Computed values

When B2PAs in P-4m2 (at 16 GPa) is calculated with r2SCAN (remark: without LO-TO splitting), the highest-frequency Γ mode without LO–TO splitting is 837 cm⁻¹.
When trigonal TiSi2C3 in P3m1 (at 20 GPa) is calculated with GW (G₀W₀@PBEsol), the calculated E_gap is 1.66 eV.
When Cr2In in I4/mmm is calculated with GAM, the near-Fermi-level density of states (DOS, window half-width ≈ 0.2 eV) is 1.018 states/eV per atom and the Fermi velocity averaged over the Fermi surface is 2.424 10⁵ m/s.
When monoclinic Cd3In2GaP3Se3 in Cm (+0.8% biaxial strain in the (010) plane) is calculated with r2SCAN, the calculated E_gap is 0.92 eV.
We ran PBEsol on trigonal AuPbBi in P3m1 and found that its volume is 27.9 Å^3/atom.
We ran PBEsol on tetragonal Fr2NbSeI5 in I4mm and found that its C13 is 7.71 GPa, its C33 is 15.45 GPa, its C44 is 6.94 GPa, its Poisson's ratio (Hill) is 0.281, its longitudinal sound speed in the polycrystalline material is 1.806 km s⁻¹ and its vt (polycrystal) is 0.997 km s⁻¹.
When rhombohedral HgZn4S4Se in R3m is calculated with SCAN (remark: doubtful: it includes the strain energy of another functional's geometry), the ΔEf is -0.74 eV/atom.
When tetragonal IrPd in P4/mmm is calculated with PBEsol (remark: without LO-TO splitting), the highest-frequency Γ mode without LO–TO splitting is 213 cm⁻¹.
When gamma-germanium nitride in Fd-3m (+1.5% uniaxial strain along [111]) is calculated with HSE06, the calculated Eg^dir is 3.362 eV.
When ScPd2Ga2 in P-3m1 is calculated with PET-OMAD-S (machine-learned potential), the ΔEf is -0.72 eV/atom.
We ran PBEsol on rhombohedral BeZn4S5 in R3m and found that its volume is 18.2 Å^3/atom.
We ran MACE-MPA-0+D3(BJ) (machine-learned potential) on monoclinic Sb2Se2ICl in C2/m and found that its volume is 30.1 Å^3/atom.
When tetragonal RhIn2 in I4/mcm is calculated with PBEsol, the a is 6.369 Å, the lattice parameter c is 5.780 Å, the density is 9.422 g/cm3, the nearest-neighbor distance averaged over all atoms is 2.748 Å and the shortest Rh–X distance (X any atom) is 2.748 Å.
We ran HSE06 on tetragonal Sr2PtH4 in I4/mmm (+2% biaxial strain in the (001) plane, other dimensions held) and found that its calculated Eg^dir is 1.900 eV, its energy difference ΔE with respect to the unstrained lattice is 3.721 meV atom⁻¹ and its mean biaxial stress (tension positive) is 1.931 GPa.
We ran HSE06 on cubic Fe4AlGe3 in Im-3m and found that its vt (polycrystal) is 3.496 km s⁻¹ and its ΘD (elastic) is 519.9 K.
We ran r²SCAN+rVV10 on tetragonal hafnium silicon selenide in P4/nmm and found that its volume is 18.1 Å^3/atom. Experimentally, it has a volume of 18.27 Å³/atom (diffraction).